DFT results

Crystal	Space group	Case	expt.	Theory	Remark	Result
hexagonal FePtSi	P6₃/mmc	-	-	PET-OMat-S (machine-learned potential)	-	V/N 13.5 Å³/atom
orthorhombic Ga₅NPAs₃	Imm2	-	-	HSE	-	calculated direct gap Eg,dir 0.925 eV
Mn2FeSi	P4/mmm	-	-	PBEsol+SOC	-	DOS near EF (about ±0.2 eV) 0.708 states/eV per atom; maximum local spin moment 1.908 μ_B; maximum on-site orbital magnetic moment (absolute value) 0.047 μ_B
hexagonal TlAs₂	P6/mmm	-	-	DFT-LDA	-	V/N 21.6 Å³/atom
monoclinic PdTa₂Te₅Se	Cm	-	-	optB86b-vdW	-	DOS near EF (about ±0.2 eV) 0.251 states/eV per atom
Ti2Co3Al2	R3m	-	-	EAM (force field)	doubtful: it relaxed to a cell whose proportions differ from the given one's by over 8%	lowest zone-centre optic mode frequency (negative when imaginary) 54.47 cm-1
orthorhombic H₄Hg₂N₂BrCl	Pmm2	(001) biaxial strain, ε∥ = +2.4%, ε⊥ = 0	-	HSE06+BSE	-	refractive index at λ = 589 nm from the Bethe–Salpeter equation 2.129
MgTlAlTe4	I-4	-	-	mTASK	-	hole effective mass (harmonic mean over directions) 0.350 m_0
triclinic C₂₀H₁₀N₄S₂	P-1	-	-	HSE06+D3(BJ)	-	calculated electronic band gap 1.17 eV
orthorhombic InCo₂AsP	Fmm2	-	-	AM05	-	DOS near EF (about ±0.2 eV) 0.661 states/eV per atom
orthorhombic In₃GaAs₂Sb₂	Pmm2	+1% uniaxial strain parallel to [010]	-	GGA-PBEsol	-	V/N 29.8 Å³/atom
tetragonal Ti₄FeCo₃	I4/mmm	I4/mmm ordered phase, 50% dissimilar pairs	-	GGA-PBEsol	-	net magnetization 0.27 μB per atom
MgIn2	I4/mmm	-	-	r2SCAN+rVV10	-	DOS near EF (about ±0.2 eV) 0.376 states/eV per atom; Fermi-surface average of vF 12.26 10⁵ m/s
trigonal NbWCN	P3m1	under 3 GPa pressure	-	r²SCAN	-	length of lattice vector a 3.044 Å; unit-cell edge length c 10.68 Å; mass density 11.73 g cm⁻³; mean nearest-neighbour distance 2.167 Å; distance from carbon to the closest atom in its first coordination shell 2.089 Å; maximum distance from C to its first-shell neighbors 2.300 Å
tetragonal Zr₄MoN₄	I4/m	-	-	PET-OMAD-S (machine-learned potential)	-	V/N 12.4 Å³/atom
monoclinic Cu₂HfSSe₂	C2/m	under uniaxial strain of +2.4% in the [010] direction, other dimensions fixed	-	GGA-PBEsol	-	calculated electronic band gap 0.62 eV
tetragonal MgIn₂SnN₄	I-42m	-	-	M06-SX	-	V/N 14.5 Å³/atom
tetragonal RhAu₃Cu₄	I4/mmm	-	-	r²SCAN	-	formation energy per atom -0.03 eV/atom
RaCrS2	P4/nmm	+4.5% biaxial strain in the (001) plane, other dimensions held	-	DFT-LDA	-	DOS near EF (about ±0.2 eV) 0.208 states/eV per atom; spin polarisation in the vicinity of the Fermi level 78.12 %; maximum local spin moment 3.251 μ_B; magnetocrystalline anisotropy energy E_MCA (positive favors an easy axis) 0.107 meV per atom; MCA energy density (+ easy axis, − easy plane) 0.680 MJ/m³; orbital magnetic moment of the most magnetic element -0.022 μ_B
wurtzite mercury telluride	-	-	HgTe (F-43m): shear modulus = 14.7 GPa, Young's modulus = 39.4 GPa (290 K, Hill average from single-crystal stiffnesses)	WC	-	shear modulus (VRH average) 13.43 GPa; modulus of elasticity (Hill average) 36.37 GPa; elastic constant C11 60.56 GPa; elastic constant C12 35.51 GPa; elastic constant C13 27.47 GPa; elastic constant C33 72.18 GPa
rhombohedral Na₄BaAs₂	R-3m	+3% (10-10) biaxial strain	-	HLE16	-	calculated direct gap Eg,dir 1.192 eV
MgSn4S5	I4/m	-	-	MACE-MPA-0 (machine-learned potential)	without LO-TO splitting	ω_max(Γ) 231 cm-1
Hf₂TlC MAX phase	-	+1.5% uniaxial strain parallel to [0001]	-	PET-OMAD-S (machine-learned potential)	-	V/N 17.6 Å³/atom
WPtNi2Al4	R3m	+1.5% uniaxial strain along [11-20]	-	EAM (force field)	-	V/N 15.0 Å³/atom